Q: What does SG4 give for tetragonal In4AuAgSc6 (No. 139)?
A: The volume is 20.9 Å³/atom.

Task: estimate the DFT (PBEsol) result for cubic HgRb2Te (No. 225).
Answer: volume 38.1 Å³/atom

Task: estimate the rVV10 result for rhombohedral GeSc2STe3 (No. 160) (biaxially strained by +1% in the (0001) plane).
Answer: volume 27.5 Å³/atom

Task: estimate the r2SCAN meta-GGA result for monoclinic CdZn2Pd3Mg3Ba3 (No. 8).
Answer: volume 27.1 Å³/atom

Q: What does DFT-LDA give for Zn2SeTe (R-3m)?
A: The volume is 20.1 Å³/atom.

Task: estimate the BEEF-vdW result for cubic GaRhIrSc (No. 216).
Answer: volume 15.4 Å³/atom

Q: What does HSEsol give for orthorhombic ScNbO4 (scandium niobate) (No. 36) (biaxially strained by +0.8% in the (001) plane)?
A: The volume is 12.5 Å³/atom.

Q: What does DFT (PBEsol) give for LaYBi (P4/nmm)?
A: The volume is 31.4 Å³/atom.

Q: What does vdW-DF-cx give for tetragonal ZnIr3 (No. 123)?
A: The volume is 14.0 Å³/atom.

Q: What does SCAN give for wurtzite cadmium oxide (No. 186)?
A: The volume is 16.1 Å³/atom.
In the lab, CdO (Fm-3m) shows a volume of 12.94 Å³/atom (diffraction).

Q: What does PET-OMAD-S (machine-learned potential) give for trigonal Ga2Al2P3Bi (No. 156)?
A: The volume is 22.6 Å³/atom.

Q: What does PET-OMAD-S (machine-learned potential) give for cubic Tl2PtCl6 (thallium hexachloroplatinate) (No. 225)?
A: The volume is 25.1 Å³/atom.
As measured, it has a volume of 25.79 Å³/atom (diffraction).